r2SCAN+U+rVV10 gives KCu3O4 (space group Cmmm) a magnetic moment per atom of 0.00 Bohr magnetons per atom.

r2SCAN+U+rVV10 predicts that Cs2W2O7 (space group Cmce) has a volumetric mass density of 5.59 g/cm3 and an energy above the lowest-energy combination of other phases of 65 meV per atom.

r2SCAN+rVV10 gives tin(IV) sulfide (SnS₂) (space group P3̄c1, #165) a volumetric mass density of 4.15 g/cm3, an energy above the lowest-energy combination of other phases of 14 meV per atom and a crystal binding energy relative to isolated atoms of 3.71 eV atom⁻¹. In experiments on SnS2 (P-3m1), the cohesive energy is 3.49 eV per atom (heats of formation). In experiments on SnS2 (hexagonal, P-3m1), the density is 4.5 g/cm³.

r²SCAN gives La₁₁ScZn₁₂Si₁₂ (space group R32, #155) a formation enthalpy of -0.69 eV atom⁻¹.

HSE gives Mg2Ni3O6 (space group C2/m) a computed Eg^dir of 2.52 eV, a volumetric mass density of 5.03 g/cm3 and an energy above the lowest-energy combination of other phases of 78 meV per atom.

r2SCAN+rVV10 predicts that BaGaThN₃ (space group C2/c, #15) has an incompressibility of 116 GPa.

r²SCAN gives the (110) surface plane of lutetium digermanate (Lu₂Ge₂O₇) (space group C2/m, #12) an E_vac − E_VBM of 7.09 eV.

r2SCAN+U gives RhTi23O48 (space group Cm) (remark: the magnetic order is undecided) a maximum on-site magnetic moment of 0.50 μB, a saturation magnetization of 0.01 T and an energy by which FM order is favored over the best competing order of 0.0 meV per magnetic atom.

HSE gives InRe₃N₆ (space group P6̄2m, #189) a computed Eg^dir of 1.01 eV and a computed band-gap energy (incl. SOC) of 0.32 eV.

r²SCAN gives the (103) surface of CsPd2As2 (space group I4/mmm) (remark: perhaps lowered by a distortion) a γ_surf of 0.42 J/m^2.

r²SCAN predicts that ThAgSbO (space group P4/nmm, #129) has a magnetic moment per atom of 0.00 Bohr magnetons per atom.

r2SCAN+U predicts that MgNi₂(BO₃)₂ (space group Pnnm, #58) has a volumetric mass density of 4.28 g/cm3 and an energy above the lowest-energy combination of other phases of 18 meV per atom.

r2SCAN+rVV10 predicts that LiLaGeS₃ (space group Pnma, #62) has a magnetic moment per atom of 0.00 Bohr magnetons per atom.

a learned potential, on slabs that it relaxed and DFT didn't predicts that NaSc₆N₂ (space group P3, #143) has a Wulff-averaged surface energy from slabs optimized by a machine learning interatomic potential without DFT relaxation of 0.53 J/m^2, an area fraction of the dominant facet family in the Wulff shape (MLIP-relaxed slabs, no DFT relaxation) of 72 %, a flatness of the Wulff polyhedron based on surface slabs relaxed only with a machine-learned force field of 4.91, a Wulff shape elongation (MLIP-relaxed slabs, no DFT relaxation) of 1 and a Wulff shape sphericity (MLIP-relaxed slabs, no DFT relaxation) of 0.61.

r²SCAN gives Sc₂Al₂Si₂C₅ (space group R3̄m, #166) a magnetic moment per atom of 0.00 Bohr magnetons per atom.

r²SCAN gives TaNiAs2 (space group P63/mmc) a formation enthalpy of -0.45 eV atom⁻¹.

r2SCAN+rVV10 predicts that Bi₆CuZr₆S₁₉Cl₅ (space group Pmn2₁, #31) has a modulus of rigidity (G) of 14 GPa and a Young modulus of 36 GPa.

r2SCAN+rVV10 predicts that a Bi₂MgTe₄(101̄) slab (space group C2/m, #12) has a γ_surf of 0.36 J/m^2.

r²SCAN gives the (0001) surface of Ni8O7 (space group P-3m1) (slab: large) an E_ads(S) from r2SCAN of -2.56 eV.

r²SCAN predicts that CaLaAlGeO₆ (space group R3, #146) has a magnetic moment per atom of 0.00 Bohr magnetons per atom.

HSE predicts that Mg₁₃Al₂O₁₆ (space group R3̄m, #166) has a computed bandgap of 6.54 eV.

HSE predicts that AgCu₂TaTe₄ (space group P4̄2m, #111) has a computed bandgap of 1.67 eV.

r²SCAN gives SrLa₂ZnO₅ (space group I4/mcm, #140) (non-spin-polarized) a volume per atom of 14.8 Å3/atom.

r²SCAN gives Zr₂Si₂SbTe (space group P2₁/m, #11) a modulus of rigidity (G) of 78 GPa and a Young modulus of 186 GPa.

r²SCAN gives a dilute Cu solute in Ti3SiC2 (space group P63/mmc) a volume change per Cu solute atom of 1.8 Å3.

r2SCAN+rVV10 gives AsS (space group Pbcn) a volume per atom of 22.3 Å3/atom. Measurements on AsS (P21/c) find a volume of 24.96 Å³/atom (293 K, diffraction).

HSE predicts that HgBe3Br6 (space group R-3) has a computed Eg^dir of 3.76 eV.

r²SCAN gives TiCoGa₄Ge (space group P4/mmm, #123) a volume per atom of 15.2 Å3/atom.

r²SCAN predicts that GdIn31O48 (space group R-3) (remark: the magnetic order is undecided) has a maximum on-site magnetic moment of 6.85 μB, a saturation magnetization of 0.08 T and an energy by which FM order is favored over the best competing order of 0.0 meV per magnetic atom.

r²SCAN gives Ti₄Ir₇Ge₆ (space group Im3̄m, #229) a magnetic moment per atom of 0.00 Bohr magnetons per atom.

r2SCAN+rVV10 predicts that a Ga₂SnBi₂(001) slab (space group I4/mmm, #139) has a γ_surf of 0.40 J/m^2.

r2SCAN+U gives Mg₆ThO₈ (space group P4/nmm, #129) a volumetric mass density of 5.31 g/cm3.